{"compound": "SbAgO3", "space_group": "Fd-3m", "method": "MACE-MPA-0 (machine-learned potential)", "mean atomic volume [Å3/atom]": 14.2, "lab value": "volume 13.44 Å³/atom (298 K, diffraction)"}
{"compound": "ordered In0.5GaAl0.5O3", "space_group": "R3", "system": "under biaxial strain of +1.5% in the (0001) plane", "method": "PBE", "mean atomic volume [Å3/atom]": 10.6}
{"compound": "PbSnO2", "space_group": "Cmc21", "system": "at 4.5 GPa", "method": "rVV10", "mean atomic volume [Å3/atom]": 17.1}
{"compound": "Nb4AsP3", "space_group": "C2", "method": "SevenNet-0 (machine-learned potential)", "mean atomic volume [Å3/atom]": 16.7}
{"compound": "AlPtTa6", "space_group": "Pm-3", "method": "PBEsol", "mean atomic volume [Å3/atom]": 17.0}
{"compound": "GaCuSeTe", "space_group": "I2_12_12_1", "method": "PET-MAD-S 1.6 (machine-learned potential)", "mean atomic volume [Å3/atom]": 24.6}
{"compound": "TaSbO5", "space_group": "Cmmm", "method": "PBEsol", "mean atomic volume [Å3/atom]": 18.9}
{"compound": "Li2ClF", "space_group": "P4/mmm", "system": "+1.5% strain applied along the [100] axis", "method": "PBE+D3(BJ)", "mean atomic volume [Å3/atom]": 12.7}
{"compound": "CrRb3Br6", "space_group": "I4/mmm", "method": "LDA+U", "mean atomic volume [Å3/atom]": 36.6}
{"compound": "geikielite (magnesium titanate)", "system": "at p = 2.5 GPa", "method": "PBEsol", "mean atomic volume [Å3/atom]": 10.1, "lab value": "MgTiO3 (R-3) at ambient pressure: volume 10.25 Å³/atom (diffraction)"}
{"compound": "ordered Zr0.5Ti0.5O2", "space_group": "I-4m2", "method": "PBEsol", "mean atomic volume [Å3/atom]": 12.8}
{"compound": "SnIn2MgO6", "space_group": "P-6m2", "method": "PBEsol", "mean atomic volume [Å3/atom]": 12.7}